First-principles data

Within MACE-MPA-0 (machine-learned potential), lutetium aluminum niobium oxide (Lu4AlNbO10) (space group #9) (+3% biaxial strain in the (001) plane) is found to have a strain-induced change in total energy of 13.14 meV atom⁻¹ and an average of the two in-plane principal stresses (tension taken as positive) of 4.775 GPa. As measured, WO2 (P21/c) has a volume of 11.09 Å³/atom (diffraction). Within GGA-PBE, rutile tungsten dioxide (space group #136) is found to have an average volume per atom of 11.3 Å3/atom. Within vdW-DF-cx, magnesium lead oxide (MgPbO2) (space group #99) (remark: doubtful: it relaxed to a cell whose proportions differ from the given one's by over 8%) is found to have a C13 of 19.51 GPa, a C33 of 20.27 GPa, a C44 of 9.42 GPa and a Poisson's ratio (Hill) of 0.297. Within r²SCAN, lutetium silver niobium oxide (LuAgNb4O12) (space group #2) (on the lattice of LuAgV4O12) is found to have a calculated direct gap Eg,dir of 2.283 eV. Within PBE+D3(BJ), magnesium zinc chloride (Mg2ZnCl6) (space group #12) (+2% biaxial strain in the (001) plane) is found to have an a of 6.345 Å, a lattice constant b of 10.99 Å, a c-axis lattice parameter of 6.146 Å, a crystallographic density Dx of 2.696 g/cc, a mean nearest-neighbor separation of 2.498 Å and a minimum distance from Cl to its nearest neighbors of 2.491 Å. Measurements on ZrP (Fm-3m) at ambient pressure find a volume of 18.30 Å³/atom (diffraction). cubic zirconium monophosphide (at 5 GPa) was studied in LAK, where its average volume per atom equals 18.3 Å3/atom. rock-salt barium telluride was studied in LDA, where its Voigt–Reuss–Hill shear modulus equals 19.17 GPa, its Young's modulus (Voigt–Reuss–Hill average) equals 48.74 GPa, its C11 equals 88.14 GPa, its C12 equals 9.15 GPa and its C44 equals 11.27 GPa. In the lab, CaCl2 (hydrophilite, Pnnm) shows a refractive index of 1.605 (at 589 nm). Within GGA-PBE, calcium chloride (space group #225) is found to have a frequency of the lowest Γ-point optical mode (negative values denote imaginary frequencies) of 142.0 1/cm, a relative permittivity εr (electronic contribution, averaged over directions) of 3.085, a directionally averaged long-wavelength refractive index of 1.756 and a birefringence (ne − no) of 0.000.